First-principles data

| Crystal | Space group | System | experiment | Theory | Remark | IP [eV] |
|---|---|---|---|---|---|---|
| Cd3S2Se (10-10) surface | P63mc, no. 186 | 3.6-Å-thick slab | - | PBEsol | - | 5.60 |
| pseudobrookite-type Sc2TiO5 (001) surface | - | 20.0-Å-thick slab | - | HSE03 | - | 8.22 |
| Mg2TaN3 | - | (100)-cut slab, film thickness ca. 10 Å, Miller–Bravais indices {11-20} in the hexagonal parent, Ca substitution at the outermost Mg positions | - | vdW-DF | - | 2.62 |
| YLuO3 | R-3 | (0001) surface, 19.8 Å film | - | HISS | - | 4.82 |
| CdHgTe2 | Pnma | (001) surface, 18.0 Å film | - | WC | - | 4.85 |
| ZrS2 (001) surface | Fd-3m, no. 227 | 5.1-Å-thick slab | ZrS2 (P-3m1): ionisation energy = 6.9 eV (single crystal, (001) face, photoemission threshold) | HISS | - | 6.93 |
| Cs2MnBr6 | - | (111)-cut slab, ≈12-Å-thick layer, indices in the ordered crystal's lattice basis | - | HSE06 | - | 6.71 |
| Ga4NPAs2 (100) surface | I-42m, no. 121 | 5.3-Å-thick slab | - | AM05 | - | 4.72 |
| ordered Mg0.5Cd0.5S (010) surface | Pna21, no. 33 | 8.1-Å-thick slab | - | r2SCAN | - | 6.65 |
| Ca3InN3 (001) surface | Cmcm, no. 63 | 7.5-Å-thick slab | - | HISS | - | 4.27 |
| Al2Si2P3Br3 | P31m, no. 157 | nanosheet, 3-layer | - | r2SCAN+D3(BJ) | doubtful | 6.37 |
| ScInSnF6 | P3, no. 143 | nanosheet, 2-layer | - | rVV10 | doubtful | 7.69 |
| IrPTe | P213 | (001) surface, 12.0 Å film | - | HISS | - | 5.49 |
| Na5HCl4 (100) surface | I4/mmm, no. 139 | 3.9-Å-thick slab | - | HSE06 | - | 6.10 |
| ordered Hf0.2Zr0.8Se2 | C2/m, no. 12 | nanosheet, 1 ML | - | r2SCAN+D3(BJ) | - | 5.96 |
| YSbS3 (010) surface | P21/m, no. 11 | 10.1-Å-thick slab | - | vdW-DF3-opt1 | - | 5.21 |
| Sc2InGa2N5 | C2/m | (100) surface, 10.4 Å film | - | HSE06 | - | 5.31 |
| Pb3SeTe2 (010) surface | C2/c, no. 15 | 13.4-Å-thick slab | - | HISS | - | 5.20 |
| TlGaO2 (010) surface | Ima2, no. 46 | 8.0-Å-thick slab | - | PBEsol | - | 4.69 |
| Cs2Se (010) surface | Fdd2, no. 43 | 9.6-Å-thick slab | - | PBEsol+D3(BJ) | - | 2.54 |
| K3OBr (100) surface | P4/mbm, no. 127 | 14.5-Å-thick slab | - | r2SCAN | - | 1.53 |
| Cu2CdGeSSe3 | Cm | (010) surface, 8.0 Å film | - | PBEsol | - | 5.42 |
| KMnVF6 (11-20) surface | P312, no. 149 | 8.2-Å-thick slab | - | HSE06 | - | 6.70 |
| PtOF2 | Pca21, no. 29 | nanosheet, 2-layer | - | HSE06+D3 | - | 10.50 |
| RbBi2Br7 (100) surface | P-1, no. 2 | 14.7-Å-thick slab | - | HISS | - | 7.50 |
| Hg2ZnTe3 (010) surface | Cc, no. 9 | 13.5-Å-thick slab | - | PBEsol | - | 4.91 |
| SrLaAgSTe2 | Cmcm | (010) surface, 21.6 Å film | - | r2SCAN+D3(BJ)-ATM | - | 3.97 |
| PtTeSe4 | - | neutral Se monovacancy (next to 2 Pt and 1 Te) in a sheet, 36-atom simulation cell | - | HSE06 | - | 5.36 |
| double perovskite Sr2LuBiO6 (010) surface | - | 11.9-Å-thick slab | - | HSE12s+SOC | - | 6.67 |
| IrBiTe | P213 | (001) surface, 13.0 Å film | - | PBEsol | - | 4.64 |
| Th2Al2C3 (010) surface | Pnnm, no. 58 | 5.8-Å-thick slab | - | HSE06 | - | 3.44 |
| Hf4ZrS4Se6 | Cm | sheet, 1 layer | - | rVV10 | - | 5.88 |